DFT results

compound	space group	case	functional	remark	V/N [Å^3/atom]	experiment
SnInZn₃Se₂	R3̄m	-	SG4	-	19.7	-
Ag₂Pt₃Mg	P3̄m1	-	MS0	-	15.5	-
purple plague (AuAl2)	Fm-3m	-0.5% biaxial strain in the (111) plane	SCAN	-	17.7	unstrained AuAl2 (Fm-3m): volume 18.00 Å³/atom (diffraction)
ZnPd₅P	P4/mmm	-	AM05	-	14.4	-
LaScO3	P-6m2	-	SOGGA	-	18.2	LaScO3 (Pnma): volume 13.31 Å³/atom (diffraction)
Al₃ZnSc₂	R3̄m	+0.75% biaxial strain parallel to (0001)	PET-OMat-S (machine-learned potential)	-	18.0	-
NiAg2Sn2	P-6m2	-	PBEsol	-	18.6	-
Pd10ZnHg	C2/m	-	GAM	-	16.4	-
Be₂Cd₂S₃Se	Amm2	-	r2SCAN	-	20.1	-
nickel germanate	Fd3̄m	+2% biaxial strain parallel to (001)	PBEsol0	-	9.9	-
SrTa2O6	Pbam	-	MACE-MPA-0 (machine-learned potential)	-	13.8	SrTa2O6 (Pnma): volume 13.12 Å³/atom (diffraction)
ZnAuIrZr	I4̄m2	-	PET-OMat-S (machine-learned potential)	-	16.8	-
ordered Ga₀.₅Al₀.₅N	Pmmn	-	vdW-DF-C09	-	9.1	-
Ca₂TeI₂	R3̄m	-	rVV10	-	37.1	-
Mo₂WO₈	P3̄m1	+1.5% biaxial strain parallel to (0001)	vdW-DF-cx	doubtful: it relaxed to a cell whose proportions differ from the given one's by over 8%	14.1	-
AuCd-type PtNb	-	-	HSE12s	-	16.0	-
Zr3HfZn4	P4/mmm	-	vdW-DF3-opt1	-	17.7	-
Ta₂TiSiC₄	P3m1	-	HSEsol	-	12.6	-
Hg₄CdSeTe₄	R3m	-	r2SCAN	-	34.2	-
Pt₃BaGe₂	P6/mmm	-	PBEsol	-	19.2	-
BaMgPH	P63mc	-	PET-OMAD-S+D3(BJ) (machine-learned potential)	-	21.5	-
MoNb₃W₄	Cm	-0.75% biaxial strain parallel to (001)	PBEsol	-	16.1	-
PtPdCa₂H₈	C2/m	-	r2SCAN	-	10.8	-
indium(III) antimonide	-	uniaxial [110] strain of +1%	LDA	-	33.8	unstrained InSb (F-43m): volume 33.98 Å³/atom (diffraction)
Sn₂PtFeNb₂	I4̄2d	-1.5% biaxial strain parallel to (100)	r2SCANh	-	18.4	-
GaZn₃Ba	I4mm	-	PET-OMat-S (machine-learned potential)	-	22.8	-
CuSi₂P₃	Imm2	-	mBEEF	-	17.7	-
Cd3Se2Te	I-4m2	-	HSE06	-	31.0	-
ScInAl2N4	P2/m	at 6 GPa	MS2	-	9.8	-
W₄SiC₃	Fmm2	-	OFR2	-	11.7	-
AuPt₅	P4/mmm	-	EAM (force field)	-	15.4	-
Sn₂Cd₂As₂PSb	C2	-	optB88-vdW	-	30.0	-